Simulation summary

At the PBE0@PBE level, MoWS₃Te (P3m1, No. 156) (+3% (0001) biaxial strain) shows a theoretical energy band gap of 1.14 eV.
According to DFT-LDA, NbTaSSe₃ (P3m1, No. 156) (+3% (0001) biaxial strain) (remark: doubtful) has an electronic density of states near the Fermi level (within about 0.4 eV) of 0.704 states/eV per atom.
At the DFT-LDA level, HgZnSeTe (P3m1) (remark: without LO-TO splitting) shows a maximum zone-center phonon frequency (no LO-TO splitting) of 199 cm-1.
At the DFT (PBEsol) level, Sr2NbTiO6 (P4/mmm) (+3% biaxial strain in the (110) plane, other dimensions held) shows a nearest-neighbor distance averaged over all atoms of 2.167 Å, a shortest O–X distance (X in the first shell) of 2.012 Å and a first-shell O bond distance (max.) of 2.040 Å.
According to LAK, a sheet of HfZrTiSe6 (+1.5% biaxial strain in its plane) has an ionization potential (IP) of 6.08 eV.
According to MACE-MPA-0 (machine-learned potential), VMg₄N₄ (P4̄3m, No. 215) (under biaxial strain of +2.4% in the (001) plane, other dimensions fixed) has a strain energy Es of 13.27 meV per atom and an average of the two in-plane principal stresses (tension taken as positive) of 6.854 GPa.
According to DFT (PBE), Fe₂V₄LuSi₆ (Immm, No. 71) has a maximum spin magnetic moment on a single atom of 1.440 μB.
At the PET-OMat-S (machine-learned potential) level, Chevrel-phase LiMo6Se8 (R-3) (+1% uniaxial strain along [1-100]) shows a cell volume per atom of 21.1 Å³/atom.
According to DFT (PBEsol), cubic SnK₂Br₆ has a theoretical minimum vertical band gap of 1.041 eV.
At the r2SCAN+D3(BJ) level, HfSn2S5Se (P3m1) shows a ΔEf of -1.00 eV/atom.
According to DFT (PBEsol), ordered Cd₀.₅Hg₀.₅Te (R3m, No. 160) has a ΔEf of -0.26 eV/atom.
According to DFT (PBE), V₂Ti₂Ta₃C₇ (R3̄m, No. 166) (+1.5% (112̄0) biaxial strain) has an electronic density of states near the Fermi level (within about 0.4 eV) of 0.362 states/eV per atom.
According to SCAN, Pb₃SSe₂ (P3̄m1, No. 164) has a theoretical minimum vertical band gap of 0.654 eV.
At the SCAN level, Mo₄WAs₄P (Cm, No. 8) (under biaxial strain of +2.4% in the (001) plane, other dimensions fixed) shows an electronic density of states near the Fermi level (within about 0.2 eV) of 0.410 states/eV per atom.
At the PW91 level, wurtzite AlSb (P6₃mc, No. 186) shows a theoretical minimum vertical band gap of 1.008 eV. Experiment gives AlSb (cubic) a smallest direct gap of 2.3 eV (4.2 K, at the Γ point).
According to DFT (PBE), SnGe₆Pb (Pm, No. 6) (remark: doubtful) has an electronic density of states near the Fermi level (within about 0.2 eV) of 0.098 states/eV per atom.
According to DFT (PBEsol), ordered Hf₀.₅Zr₀.₅O₂ (R3̄m, No. 166) has a ΔEf of -3.52 eV/atom.
At the DFT (PBE) level, SnCs₂I₆ double perovskite (+1% (110) biaxial strain) shows a cell volume per atom of 49.2 Å³/atom. Experimentally, unstrained SnCs2I6 (Fm-3m) has a volume of 43.67 Å³/atom (293 K, diffraction).
At the DFT (PBE) level, NiFe₃P₂ (Pmc2₁, No. 26) shows a lattice constant a of 3.544 Å, a lattice constant b of 6.514 Å and a c of 5.733 Å.
According to PBE0@PBE, MgNaSb (P4/nmm, No. 129) (-3.6% (001) biaxial strain) has a theoretical energy band gap of 2.09 eV.
According to DFT (PBEsol), spinel Rh₂MgO₄ (+1% (111) biaxial strain) has a CBM effective mass of 0.70 mₑ.
According to DFT-LDA, SnC (P6₃mc, No. 186) has a directionally averaged hole effective mass (harmonic mean) of 0.253 mₑ.
At the DFT-LDA level, ordered CdSe₀.₅Te₀.₅ (P3m1, No. 156) (remark: without LO-TO splitting) shows a maximum zone-center phonon frequency (no LO-TO splitting) of 183 cm-1.
At the r2SCAN meta-GGA level, Ti₃Zr₃Hf₂Si₈ (Pmm2, No. 25) (at a pressure of 9 GPa) (remark: doubtful: the cell's symmetry or starting geometry may have kept it from a lower structure) shows a first-shell Hf bond distance (max.) of 3.001 Å and a volume change of -7.942 %.